Simulation summary

LDA predicts that hexagonal Ag2O ((0001) in-plane biaxial strain of +4.5%) has a near-Fermi-level density of states (DOS, window half-width ≈ 0.2 eV) of 0.547 states/eV per atom, an average vF of 4.351 10⁵ m/s, an E_strain of 12.52 meV per atom and a ⟨σ∥⟩ (tension positive) of 3.098 GPa.

Measurements on LiCrGe2O6 (P21/c) find an ordered moment of 2.33 μB (for Cr). r2SCAN predicts that LiCrGe2O6 (space group C2/c) has a max. atomic spin moment ms of 2.870 μB.